Simulation summary

Ti3Pt4 [I4/mmm], -0.8% uniaxial strain along [100] by PBEsol (remark: without LO-TO splitting) → maximum zone-center phonon frequency (no LO-TO splitting) 268 cm-1
LiSO3F [C2/m], +0.75% biaxial strain in the (001) plane by LDA → computed band gap 5.94 eV
NbP2 [C2/m], +1% biaxial strain in the (001) plane by PET-OMat-S (machine-learned potential) → lowest optical-branch frequency at the BZ center (negative for an imaginary mode) 154.0 cm-1
Ag1 Al2 Cu1 [I$\bar{4}$m2, no. 119], fixed AgCuZn$_2$ cell by r2SCAN → average distance from each atom to its closest neighbor 2.637 angstrom, average distance from the Al site to its 12 nearest neighbors 2.712 angstrom
Al5 Y1 [P4/mmm, no. 123] by MACE-MPA-0 (machine-learned potential) → average volume per atom 19.1 Å3/atom
LiSeS7 [Cm] by PBEsol+D3(BJ)+SOC → computed band gap 0.00 eV
Sb1 Se2 Te3 [Pm, no. 6] by PBEsol → average DOS within approximately ±0.4 eV of the Fermi level 0.420 states/eV per atom, highest zone-center phonon frequency of the computed cell 162.2 cm-1
CaCdGa3 [F222] by LDA → average DOS within approximately ±0.4 eV of the Fermi level 0.251 states/eV per atom
Sb2 Sn1 Te4 [R$\bar{3}$m, no. 166], +2.4% equibiaxial strain in (0001) by rVV10 (remark: without LO-TO splitting) → maximum zone-center phonon frequency (no LO-TO splitting) 145 cm-1 [measured: unstrained Sb2 Sn1 Te4 (rhombohedral septuple-layer, R-3m): highest zone-centre phonon 162.4 cm⁻¹ (single crystal, 300 K, Raman)]
Co2 In2 Sr1 [I4/mmm, no. 139], fixed SrIr$_2$In$_2$ cell by PBEsol → magnetic moment per atom 0.38 μB/atom
Al1 Cu1 Hg2 Se4 [I$\bar{4}$2m, no. 121] by HSE06 → computed band gap 0.85 eV
Cu2 Sr1 Te2 [I4/mmm, no. 139], uniaxial ε_[100] = +2.4%, ε$_⊥$ = 0 by HSE06 → average distance from each atom to its closest neighbor 2.854 angstrom, shortest bond length from Cu to its first coordination sphere 2.684 angstrom, maximum distance from Cu to its first-shell neighbors 2.990 angstrom
Ge1 Nb1 Si5 Ta2 [C2, no. 5] by PBEsol → θ$_D$ from elastic constants 558.3 K
La1 Mg1 Pt2 Zn2 [P$\bar{3}$m1, no. 164] by vdW-DF2 → B$_0$ 78 GPa
lithium magnesium borate [P$\bar{1}$, no. 2] by PBEsol → electron band mass 0.52 m_0
B20 nickel monosilicide by MVS (remark: doubtful: the average over energy may be far from the value at the Fermi level itself, and can even change the other way) → average DOS within approximately ±0.2 eV of the Fermi level 0.311 states/eV per atom